Formula & Space group & System & Theory & Remark & Result & measured \\
\hline
LaGeNO2 & I2_12_12_1 & - & SevenNet-l3i5 (machine-learned potential) & without LO-TO splitting & top zone-centre optical mode 796 1/cm & - \\
LiBSe2 & P3m1 & - & r2SCAN0 & - & calculated lowest direct band-gap energy E_dir 1.701 eV & - \\
SnSi4Ge5 & R3m & - & GGA-PBEsol & - & formation energy per atom 0.05 eV atom⁻¹ & - \\
NiCu2Zn & P4/mmm & [001] axis strained uniaxially by -1.5% & GGA-PBE & - & volume 12.0 A^3/atom & unstrained NiCu2Zn (P4/mmm): volume 12.01 Å³/atom (diffraction) \\
Ga3Te & Fm-3m & - & GGA-PBE & doubtful: it includes the strain energy of another functional's geometry & formation energy per atom 0.12 eV atom⁻¹ & - \\
Ba4Zr3SnO12 & Im-3m & - & GGA-PBE & - & formation energy per atom -3.00 eV atom⁻¹ & - \\
CdZnW2O8 & P2 & [100] axis strained uniaxially by -1.2% & GGA-PBE & - & calculated lowest direct band-gap energy E_dir 2.874 eV & - \\
Na2NiO2 & Cmc21 & - & GGA-PBE & - & cell parameter a 2.851 Å; length of lattice vector b 10.17 Å; c-axis lattice parameter 8.418 Å; theoretical density 3.720 g/cc; nearest-neighbor distance averaged over all atoms 2.076 Å; minimum Ni–neighbor distance d_min 1.898 Å & a = 2.82, b = 10.14, c = 8.28 Å (diffraction, on the paper's own axes) \\
FeCo & R-3m & - & GGA-PBE & - & D(E) averaged from about 0.2 eV below to about 0.2 eV above E_F 1.150 states/eV per atom; avg. Fermi velocity v_F 2.822 10⁵ m/s; degree of spin polarisation around E_F -45.56 %; largest single-site spin moment (m_max) 2.426 μ_B & Fe0.5Co0.5 (B2, Pm-3m): ordered moment 3 μB (for Fe, ordered alloy, approximate value, polarised neutron diffraction) \\
GeSi3 & R3m & -1.2% (0001) biaxial strain & PBE0 & - & calculated lowest direct band-gap energy E_dir 2.683 eV & - \\
SnC2Si9 & P3 & -2% (0001) biaxial strain & HSE06@PBE & - & calculated bandgap 1.23 eV & - \\
ZrMoS5 & I4mm & at a pressure of 2 GPa & GFN1-xTB (tight binding) & - & volume 32.4 A^3/atom & - \\
ZrVSiGe & Pmm2 & +2.4% biaxial strain in the (001) plane & MACE-MPA-0 (machine-learned potential) & doubtful: it relaxed to a cell whose proportions differ from the given one's by over 8% & elastic strain energy 10.65 meV/atom; average in-plane stress (tensile positive) 4.196 GPa & - \\
HfPtSe4 & P2/m & -1.5% (100) biaxial strain & r²SCAN & doubtful: so small a gap may close between the k-points & calculated bandgap 0.07 eV & - \\
Y3TlZnP4 & P-43m & - & GGA-PBE & - & cell parameter a 6.488 Å; theoretical density 4.016 g/cc; nearest-neighbor distance averaged over all atoms 2.640 Å; shortest Zn nearest-neighbour distance 2.495 Å; longest center-to-vertex distance in the Zn coordination polyhedron 2.495 Å & - \\
PbSiCSe & R3m & at a pressure of 2 GPa & GGA-PBE & doubtful & m_h* (harmonic average over directions) 0.536 m_e & - \\
Rh2O3 (dirhodium trioxide) & R-3c & - & PET-OMat-S (machine-learned potential) & - & volume 10.8 A^3/atom & - \\
SbNbO4 & Pnna & - & HSE06@PBE & - & calculated bandgap 3.88 eV & SbNbO4 (Pna21): band gap 3.1 eV (powder) \\
Mn3Ag2GaO8 & P2/c & - & PBE+U & - & volume 12.0 A^3/atom & - \\
BaAl2SnO6 & P4/mmm & - & GGA-PBEsol & - & formation energy per atom -2.37 eV atom⁻¹ & - \\
rock-salt lutetium monobismuthide & - & [111] axis strained uniaxially by +0.8% & PBEsol+D3(BJ) & - & D(E) averaged from about 0.2 eV below to about 0.2 eV above E_F 0.152 states/eV per atom; avg. Fermi velocity v_F 8.039 10⁵ m/s; elastic strain energy 0.355 meV/atom; uniaxial tensile stress (negative in compression) 0.527 GPa & - \\
CrPbO4 & Cmmm & - & BLYP & - & D(E) averaged from about 0.2 eV below to about 0.2 eV above E_F 0.386 states/eV per atom; degree of spin polarisation around E_F 95.44 %; largest single-site spin moment (m_max) 1.921 μ_B & - \\
CaSnZr2O6 & P4/mmm & - & GGA-PBEsol & - & volume 13.9 A^3/atom & - \\
ScLuAl2O6 & I-42m & - & MACE-MPA-0+D3(BJ) (machine-learned potential) & - & volume 9.5 A^3/atom & - \\